DFT results

* Ba$_{3}$La$_{2}$ZnPb$_{3}$ (P6$_{3}$/mcm): r2SCAN average volume per atom 37.7 A^3/atom
* Sn$_{2}$Sb$_{2}$Se$_{5}$ (P-3m1): HSE06+D3 average volume per atom 25.8 A^3/atom
* BaMg$_{3}$Zn$_{2}$ (P6/mmm): r2SCAN average volume per atom 25.1 A^3/atom
* HgTe4 (P3121): r²SCAN+rVV10 average volume per atom 32.7 A^3/atom
* LiIn$_{2}$GaAs$_{2}$Se$_{2}$ (P-4m2): r²SCAN+rVV10 average volume per atom 25.5 A^3/atom
* HfTi2O6 (Pbcn): HSE06 average volume per atom 10.8 A^3/atom
* PdBi$_{3}$ (Im-3): r²SCAN+rVV10 average volume per atom 29.7 A^3/atom
* LiSiBO$_{4}$ (I-4): r2SCAN average volume per atom 9.4 A^3/atom; vs experiment: volume = 9.29 Å³/atom (diffraction)